Simulation summary

[B3LYP] layered perovskite TiSr₂O₄, on the r2SCAN structure: calculated minimum direct band gap = 4.00 eV
[r²SCAN] W₂BiEuO₉ (space group No. 62): magnetic moment per atom = 0.46 Bohr magnetons per atom
[vdW-DF2] CdP4 (space group P21/c): ΔH_f = -0.09 eV/atom
[PBE+D3] chalcopyrite CdSiAs₂: static dielectric constant ε_0 = 15.8
[optB88-vdW] CrF₃ (space group No. 167): Cr spin magnetic moment m_s = 2.33 μB [lab value: ordered moment = 3 μB (rhombohedral VF3 type, for Cr, neutron diffraction)]
[r²SCAN0] BaTiSi3O9 (space group P-6c2): ΔH_f = -3.28 eV/atom
[optB86b-vdW] hcp Tl: bulk modulus B_0 = 33 GPa [lab value: bulk modulus = 35.9 GPa (300 K)]
[vdW-DF2] scheelite-type MoSrO₄: cell parameter a = 5.526 Å, c = 12.306 Å [lab value: a = 5.36, c = 11.94 Å (scheelite)]
[B3LYP] β-AlNi: atomic volume = 12.1 Å3/atom [lab value: volume = 11.96 Å³/atom (diffraction)]
[PBEsol] zircon-type YbPO₄: magnetic moment per atom = 0.17 Bohr magnetons per atom
[PBE] KF (space group Fm-3m) (remark: without LO-TO splitting): top zone-centre optical mode = 165 cm^-1 [lab value: highest zone-centre phonon = 185.8 cm⁻¹]
[rev-vdW-DF2] L21 AlZrNi₂: ΔH_f = -0.63 eV/atom